Simulation summary

Task: estimate the r2SCANh result for AgF3 in R-3c.
Answer: formation energy per atom -1.1 eV atom⁻¹

Task: estimate the DFT-r2SCAN result for TaU$_{2}$C$_{3}$ in R$\bar{3}$m.
Answer: volume per atom 13 A^3/atom

Experimentally, SnF4 (I4/mmm) has a cohesive energy of 3.69 eV per atom (heats of formation). Experimentally, SnF4 (tetragonal, I4/mmm) has a density of 4.78 g/cm³ (298 K).
Task: estimate the DFT-r2SCAN result for SnF$_{4}$ in I4$_{1}$md.
Answer: theoretical density 4.84 g/cc and cohesive energy E$_{c}$ 3.94 eV atom⁻¹

Q: What does DFT-r2SCAN give for Mn$_{4}$Sr$_{2}$GeP$_{3}$ in C2/m?
A: The magnetic moment is 0.0 μ_B/atom.

Task: estimate the r2SCAN+D4 result for ZnLiTeCl in Pca2$_{1}$.
Answer: magnetic moment 0.0 μ_B/atom

Task: estimate the DFT-r2SCAN result for Na2Mn(SO4)F2 in P21/m.
Answer: maximum local magnetic moment 4.20 μB, magnetization 0.00 T and energy of the lowest non-ferromagnetic order relative to the ferromagnetic state -4 meV per magnetic atom

Q: What does r2SCAN with spin-orbit coupling give for Cs2PtI6 in Fm-3m?
A: The valence-band-edge spin splitting calculated with r²SCAN is 0.000 meV, the Rashba parameter at the VBM (r2SCAN) is 0.00 eV Å, the r2SCAN spin splitting at the conduction band minimum is 0.000 meV, the r2SCAN Rashba coefficient α$_{R}$ at the CBM is 0.00 eV Å and the valley splitting at the valence band maximum (r2SCAN) is 0.000 meV.

Q: What does DFT-PBE give for TaOs3 in P63/mmc?
A: The theoretical density is 20.57 g/cc, the signed distance to the hull of all other phases (positive above) is 23 meV atom⁻¹, the cohesive energy E$_{c}$ is 8.45 eV atom⁻¹ and the total density of states (TDOS) at E$_{F}$ is 1.30 per eV per atom.

As measured, AlNaO2 (Pna21) has a formation enthalpy of -1133 kJ/mol, or -2.936 eV/atom (298 K).
Q: What does DFT-r2SCAN give for AlNaO$_{2}$ in I$\bar{4}$2d?
A: The formation energy per atom is -2.8 eV atom⁻¹.

Q: What does DFT-r2SCAN give for PdMgCsF$_{5}$ in Imma?
A: The magnetic moment is 0.0 μ_B/atom.

Task: estimate the r2SCAN+rVV10 result for OsAc$_{6}$I$_{10}$ in P$\bar{1}$.
Answer: volume per atom 45 A^3/atom

Q: What does DFT-PBE give for tetragonal zircon VBiO$_{4}$ in I4$_{1}$/amd?
A: The formation energy per atom is -2.0 eV atom⁻¹.

Task: estimate the r2SCANh result for MgS in Pm$\bar{3}$n.
Answer: theoretical bandgap 4.1 eV

Q: What does DFT-r2SCAN give for BeLi$_{3}$F$_{5}$ in P$\bar{3}$1m?
A: The magnetic moment is 0.0 μ_B/atom.

Q: What does DFT-r2SCAN give for TiCrCa$_{2}$O$_{6}$ in P2$_{1}$/c?
A: The volume per atom is 11 A^3/atom.

As measured, CdTiO3 (R-3) has a band gap of 3.98 eV (film, 125.07 nm, UV-Vis transmission).
Task: estimate the DFT-r2SCAN result for ilmenite CdTiO3 in R-3.
Answer: theoretical E$_{g}$^dir 3.60 eV

Q: What does rev-vdW-DF2 give for Sc2ZrP2 in P-3m1?
A: The formation energy per atom is -1.2 eV atom⁻¹.

Q: What does DFT-r2SCAN give for Au$_{3}$CuS$_{2}$ in C2/c?
A: The magnetic moment is 0.0 μ_B/atom.

Task: estimate the r2SCAN+rVV10 result for Pt$_{4}$Se$_{3}$S in P$\bar{4}$2m.
Answer: shear modulus 25 GPa and tensile modulus 71 GPa

Q: What does DFT-r2SCAN give for NbGaBa$_{2}$O$_{6}$ in Fm$\bar{3}$m?
A: The magnetic moment is 0.0 μ_B/atom.

Q: What does DFT-HSE06 give for Lu$_{2}$NaHF$_{6}$ in P3?
A: The theoretical bandgap is 5.9 eV.

Q: What does DFT-HSE06 give for BaLiSF in P4/nmm?
A: The theoretical E$_{g}$^dir is 4.61 eV, the theoretical density is 4.08 g/cc and the signed distance to the hull of all other phases (positive above) is 40 meV atom⁻¹.

Task: estimate the DFT-PBE result for CrTaO4 in I41md.
Answer: magnetic moment 0.0 μ_B/atom

Task: estimate the r2SCAN+rVV10 result for MnCoS$_{2}$ in P$\bar{4}$m2 (remark: the magnetic order is undecided).
Answer: magnetic moment 0.5 μ_B/atom